SrRuCoO6 (P312), neutral O monovacancy (V_O), supercell of 27 atoms / DFT (PBEsol) (remark: doubtful) / total magnetization of the cell: 2.999 μ_B / highest spin moment of any atom: 0.841 μ_B
TiTa2Nb2 (1 0 0) (C2/m), film 6.7 angstroms in thickness / r2SCAN+SOC / electronic DOS in a window of about ±0.2 eV centered on the Fermi energy: 1.275 states/eV per atom
Cu3Zn (P6_3/mmc) / DFT (PBEsol) / ΔH_f: -0.07 eV atom⁻¹ [measured: Cu3Zn (phase not stated): formation enthalpy -30.1 kJ/mol (298 K)]
VWAl (P3m1) / DFT (PBEsol) / computed VBM–CBM gap: 0.00 eV
Sc3Ru2Au (P4/mmm), neutral Au-on-Ru antisite (Au_Ru), supercell size: 24 atoms, reference: pure elements / DFT (PBEsol) / defect formation energy: -0.36 eV
TiMoCu (1 0 0) (P4/nmm), film 4.7 angstroms in thickness / r2SCAN meta-GGA / workfunction: 3.77 eV
MoReS2Te2 (Imm2) / r2SCAN meta-GGA / electronic DOS in a window of about ±0.4 eV centered on the Fermi energy: 0.408 states/eV per atom
Zn3Ta2O8 (C2/c), Zr substitutional on Ta (Zr_Ta), on 1 of 4 sublattice sites / HISS / computed largest spacing between adjacent energy levels near the Fermi level: 4.975 eV / computed occupied-unoccupied gap: 1.063 eV / total magnetization of the cell: 1 μ_B / highest spin moment of any atom: 0.729 μ_B [measured: undoped Zn3Ta2O8 (C2/c): band gap 4.5 eV (powder, UV-Vis diffuse reflectance)]
Bi3Te2Se (P-3m1), In substitutional on Bi (In_Bi) (site 2 of 3), on 1 of 18 sublattice sites / HSE06 hybrid DFT / computed occupied-unoccupied gap: 0.000 eV
Ba5SrLa2In8 (I4/mmm) / DFT (PBEsol) / volume per atom: 34.1 A^3/atom
La3Au2Ag3 (P-62m), neutral O in an interstitial position (O_i), supercell of 24 atoms / HSE06 hybrid DFT / electronic DOS in a window of about ±0.4 eV centered on the Fermi energy: 0.576 states/eV per atom
Hf2Zr2NbS10 (P-3m1), neutral Nb self-interstitial (Nb_i), supercell of 45 atoms / r2SCAN meta-GGA / electronic DOS in a window of about ±0.4 eV centered on the Fermi energy: 0.354 states/eV per atom
hexagonal Ge2Bi2Te5, neutral Li in an interstitial position (Li_i), supercell size: 36 atoms, reference: pure elements / rev-vdW-DF2 / defect formation energy: -0.79 eV
Ga2S2Te (I41md), Nb substituting for Ga, 1 in 16 / HSEsol / computed largest spacing between adjacent energy levels near the Fermi level: 1.643 eV / computed occupied-unoccupied gap: 1.643 eV / total magnetization of the cell: 2 μ_B / highest spin moment of any atom: 1.384 μ_B
MgP2H10O10 (P-1), Te substitutional on P (Te_P), on 1 of 4 sublattice sites / optB88-vdW / total magnetization of the cell: 1 μ_B / highest spin moment of any atom: 0.184 μ_B
In2Bi2Te5 (P-3m1), Zn substitutional on In (Zn_In), on 1 of 8 sublattice sites / rVV10 / substitutional energy: 0.04 eV
YbNi2P2 (1 0 0) (I4/mmm), film 9.6 angstroms in thickness / r2SCAN meta-GGA / surface energy: 1.57 J/m2
Nb2FePd (P4/mmm), Ni substituting for Fe, 12.5% Ni / r2SCAN meta-GGA / unit-cell parameter a: 2.815 Å / cell length c: 7.585 Å / average distance from the impurity site to the 12 nearest atoms: 2.688 Å / change in cell volume per atom: -0.003 %
H6PNO4 (I-42d), Si substituting for P, 1 in 4 / rSCAN (remark: doubtful: the cell's symmetry or starting geometry may have kept it from a lower structure) / highest spin moment of any atom: 0.208 μ_B
Ta2VO6 (P42/mnm), Pb substituting for Ta, 1 in 8 / r2SCAN meta-GGA (remark: not the ground state) / substitutional energy: 5.70 eV
Mg3Cd3S4Te2 (Cm), neutral S monovacancy (V_S) (site 3 of 4), supercell of 36 atoms / BLYP / computed largest spacing between adjacent energy levels near the Fermi level: 1.005 eV / computed occupied-unoccupied gap: 1.005 eV
Sr3MgV2O9 (P-3m1), Mo substitutional on vanadium (Mo_V), on 1 of 6 sublattice sites / r2SCAN+rVV10 (remark: doubtful: it includes the strain energy of another functional's geometry) / substitutional energy: 1.16 eV
CaPb4S5 (Immm) / DFT-LDA / lowest optical phonon frequency at Γ (imaginary shown as negative): 44.88 1/cm
MgAg8Sn2 (C2/m), (110) surface, 7.9 Å film / r2SCAN meta-GGA / workfunction: 4.22 eV
PtPdNi2 (R3m) / r2SCAN meta-GGA (remark: doubtful) / electronic DOS in a window of about ±0.2 eV centered on the Fermi energy: 0.897 states/eV per atom / ⟨v_F⟩: 3.700 10⁵ m/s
Cd5S3Te2 (Imm2) / r2SCAN meta-GGA / computed VBM–CBM gap: 0.70 eV [measured: CdS0.6Te0.4 (alloy): optical gap 1.54 eV (film, direct allowed transition, Tauc plot)]
ScInZnSe3 (0 0 1) (P2_1/m), film 9.7 angstroms in thickness / PET-OMat-S (machine-learned potential) / surface energy: 0.32 J/m2
MnNiN2 (I-42d) / r2SCAN meta-GGA / ΔH_f: -0.08 eV atom⁻¹
Na2IrO4 (0 0 1) (C2/m), film 15.7 angstroms in thickness / vdW-DF-cx / net spin moment: 0.14 Bohr magnetons per atom
BaLiCdGa2 (C2) / HSE06 hybrid DFT / electronic DOS in a window of about ±0.4 eV centered on the Fermi energy: 0.494 states/eV per atom
TiAl5 (0 1 0) (C2/m), film 8.5 angstroms in thickness / HSE06 hybrid DFT / computed VBM–CBM gap: 0.00 eV
Zr8Zn3CdO2 (P1) / vdW-DF-cx (remark: doubtful: it includes the strain energy of another functional's geometry) / E_mix (ref. Zr4Zn2O and Zr4Cd2O, both C2/m): 13.86 meV per atom